Task: estimate the mBJ result for AlBN2 in P3m1.
Answer: calculated lowest direct band-gap energy E_dir 5.999 eV

Task: estimate the WC result for Ga5AlN6 in Cm.
Answer: calculated lowest direct band-gap energy E_dir 2.314 eV

Q: What does HSE06@PBE give for a sheet of GeSe (-0.8% biaxial strain in its plane)?
A: The calculated lowest direct band-gap energy E_dir is 1.170 eV.

Q: What does HSE06@PBE give for ordered In0.5Al0.5N in Pmc2_1?
A: The calculated lowest direct band-gap energy E_dir is 2.517 eV.
In the lab, In0.5Al0.5N (alloy, wurtzite, P63mc) shows an optical gap of 2.56 eV (film, sputtered on sapphire, degenerate n-type 10^20-10^21 cm-3, Burstein-Moss shifted).

Task: estimate the GW (G0W0@PBE) result for h-BN in P63/mmc (-1% uniaxial strain along [11-20]).
Answer: calculated lowest direct band-gap energy E_dir 5.185 eV
When BN (hexagonal layered, P63/mmc) is measured, the smallest direct gap is 6.36 eV (film, 300 K, photocurrent excitation spectroscopy).

Q: What does GGA-PBEsol give for MnTiO3-I (-4.5% biaxial strain in the (0001) plane, other dimensions held)?
A: The calculated lowest direct band-gap energy E_dir is 0.767 eV.

Q: What does HSE06+D3(BJ) give for tetragonal KHF2 (+1.5% uniaxial strain along [110])?
A: The calculated lowest direct band-gap energy E_dir is 9.324 eV.

Q: What does HSE give for ordered ZnS0.6Se0.2Te0.2 in Imm2 (-1.5% biaxial strain in the (001) plane, other dimensions held)?
A: The calculated lowest direct band-gap energy E_dir is 2.268 eV.

Q: What does GGA-PBEsol give for ordered ScIn0.5Ga0.5O3 in R3 (+3% shear strain between [0001] and [11-20])?
A: The calculated lowest direct band-gap energy E_dir is 3.867 eV.

Task: estimate the GGA-PBE result for ordered Sn0.5Si0.5O2 in P2_1 (at 4.5 GPa).
Answer: calculated lowest direct band-gap energy E_dir 2.406 eV

Task: estimate the GGA-PBE result for a sheet of PtSe2 (-2% biaxial strain in its plane).
Answer: calculated lowest direct band-gap energy E_dir 1.491 eV

Q: What does GGA-PBE give for α-quartz SiO2 in P3_121 (at 5 GPa)?
A: The calculated lowest direct band-gap energy E_dir is 6.253 eV.
Experimentally, SiO2 (P42/mnm) at ambient pressure has an optical gap of 8.75 eV (single crystal, 290 K, optical absorption threshold).